Simulation summary

HSEsol predicts that a MgCdZn3Se5(100) slab in #44 (film thickness 4.1 Å) has an ionization potential of 6.4 eV.

PET-OMAD-S (machine-learned potential) predicts that a neutral As-on-Ga antisite in In2GaAs3 in Cm (under -1% of biaxial strain in the (001) plane, 30-atom cell, from the pure elements) has a formation energy of 1.7 eV.

LDA gives a neutral Te vacancy in a sheet of Pt2STe (36-atom cell) a height between the outermost atoms of 4.019 Å.

HSE06@PBE predicts that an ordered Cd0.5Zn0.5Te(010) slab in #8 (film thickness 4.4 Å) has a calculated band gap of 2.9 eV.

PBE gives the (010) surface of Na3Ag2F5 in Immm (4.9 Å film) a calculated band gap of 1.7 eV.

AM05 gives an InGa2SbAs2(11-20) slab in #156 (film thickness 6.4 Å) an ionization potential of 4.8 eV.

r2SCAN gives neutral arsenic on the germanium site (As_Ge) in chalcopyrite CdGeAs2 (relative to the pure elements, supercell of 32 atoms) a formation energy of 1.1 eV.

LDA gives a 2D form of 2H beta-GaSe (1-layer slab) an electron affinity of 3.9 eV. As measured, GaSe (phase not stated) has an electron affinity of 3.35 eV.

SevenNet-l3i5 (machine-learned potential) gives the (0001) surface of β-Si3N4 in P63/m (7.3 Å film) a surface energy of 2.7 J/m². Experiment gives Si3N4 (phase not stated) a mean surface energy of 1.8 J/m² (powder, clean, not oxidised).

PBEsol gives In3P2As in #119 an elastic constant C44 of 40.03 GPa, a Poisson's ratio (Hill average) of 0.293, a longitudinal speed of sound in a polycrystal of 4.516 km/s, a transverse speed of sound in a polycrystal of 2.443 km/s and an elastic Debye temperature of 273.0 K.

SevenNet-0 (machine-learned potential) gives BaSrZrTiO6 in #82 (remark: doubtful: the cell and its end members may not have kept one structure) an energy of mixing from BaSrZr2O6 and BaSrTi2O6 in the I-42m structure of 5.023 meV/atom.

r2SCAN gives a HfNbAlC(10-10) slab in #164 (film thickness 13.9 Å) (remark: doubtful: it includes the strain energy of another functional's geometry) a surface energy of 2.7 J/m².

PBEsol gives PtPdSi2 in #31 a volume of 15 Å³ per atom.

PBEsol predicts that La2NbCrGe6 in #164 has a density of 7.453 g/cm³, a mean distance to the nearest neighbour of 2.625 Å, a lattice constant a of 6.244 Å, a lattice constant c of 5.666 Å, a mean distance from Cr to its 6 nearest neighbours of 2.478 Å and a mean distance from Nb to its 6 nearest neighbours of 2.619 Å.

PBE predicts that an AlPb(100) slab in #12 (film thickness 10.6 Å) (remark: doubtful: it includes the strain energy of another functional's geometry) has a surface energy of 0.4 J/m².

RPBE predicts that Pd6Bi3SbSe4 in #8 has a volume of 23 Å³ per atom.

r2SCAN predicts that beta-MoSi2 in P6222 has a calculated band gap of 0.2 eV.

PBEsol gives the (0001) surface of alpha-Ga2O3 in R-3c (4.5 Å film) an ionization potential of 6.2 eV.

HSE06 predicts that 1T-SnS2 has a calculated smallest direct gap of 2.672 eV. In the lab, SnS2 (P-3m1) shows a smallest direct gap of 2.88 eV (optical measurement).

PBEsol predicts that an AlBN2(010) slab in #8 (film thickness 8.2 Å) has an ionization potential of 4.8 eV.

PBE predicts that a Li2PdH4(101) slab in #139 (film thickness 3.7 Å) has an ionization potential of 5.6 eV.

LDA gives a Nb2VSn(010) slab in #40 (film thickness 3.7 Å) a density of states within about 0.2 eV of the Fermi level of 1.179 states/eV per atom.

revPBE predicts that a nitrogen-on-oxygen substitution (N_O) in Ba2ZrTiO6 in #225 (16.7% N doping) has a net spin moment of the cell of 1 μB and a largest spin moment on one atom of 0.275 μB.

GFN1-xTB (tight binding) predicts that SnSi4GeC6 in #8 has a hole mass (harmonic mean over directions) of 0.886 m_e and an energy of mixing from SnSi5C6 and SnGe5C6 in the Cm structure of -46.26 meV/atom.